| Formula | Space group | System | Theory | Remark | Result | observed |
|---|---|---|---|---|---|---|
| 2H delafossite AgAlO2 | - | (10-10) slab | r2SCAN+rVV10 | - | surface energy 1.3 J/m² | - |
| Mg6MnO8 | Fm-3m, No. 225 | - | DFT (r2SCAN) | - | magnetic moment 0.0 μB per atom | - |
| Cu3AsSe2S2 | C2, No. 5 | - | r2SCANh | - | volume 20 Å³ per atom | - |
| weberite-type Na2Te2O7 | - | - | r2SCAN0 | - | calculated band gap 4.1 eV | - |
| LiBrO4·3H2O | P63mc | - | r2SCAN+rVV10 | - | density 2.48 g/cm³; energy above competing phases 93 meV/atom; cohesive energy 3.29 eV/atom | - |
| KInF4 | Cmcm, No. 63 | - | G0W0 for the filled bands (from r2SCAN, with r2SCAN's spin-orbit coupling) | - | calculated band gap by G0W0 9.02 eV; calculated excess of G0W0's gap over the width of the top valence bands 3.94 eV; width of the top group of valence bands by G0W0 5.08 eV; calculated excess of G0W0's gap over the outer core band's depth -1.48 eV; depth of the outer core band under the valence top by G0W0 10.50 eV; empty range above the outer core band 5.42 eV | - |
| ordered MgTe0.8S0.2 | Immm, No. 71 | - | diffusion Monte Carlo on cohesion (with LDA's fixed nodes, against r2SCAN) | - | correction by diffusion Monte Carlo to the cohesive energy 0.02 eV per atom | - |
| ordered Mg0.25Cd0.75Te | Amm2, No. 38 | - | G0W0 with the Wannier-Mott model (from r2SCAN) | with the binding by the Wannier-Mott model | calculated optical gap by G0W0 and the Bethe-Salpeter equation 2.10 eV | - |
| LiScO2 | P4/nmm, No. 129 | - | DFT (r2SCAN) | - | formation energy -3.0 eV per atom | - |
| LiBa2GaS4 | P2_1/m, No. 11 | - | TASK | - | calculated band gap 3.5 eV | band gap 3.54 eV (diffuse reflectance) |
| Ga2IrO6 | Pnnm | - | DFT (r2SCAN) | - | density 7.36 g/cm³; energy above competing phases 125 meV/atom; cohesive energy 4.68 eV/atom; states at Fermi level 0.37 per eV per atom | - |
| Ba3NiO4 | R-3c, No. 167 | - | hybrid DFT (HSE06) | - | formation energy -2.3 eV per atom | - |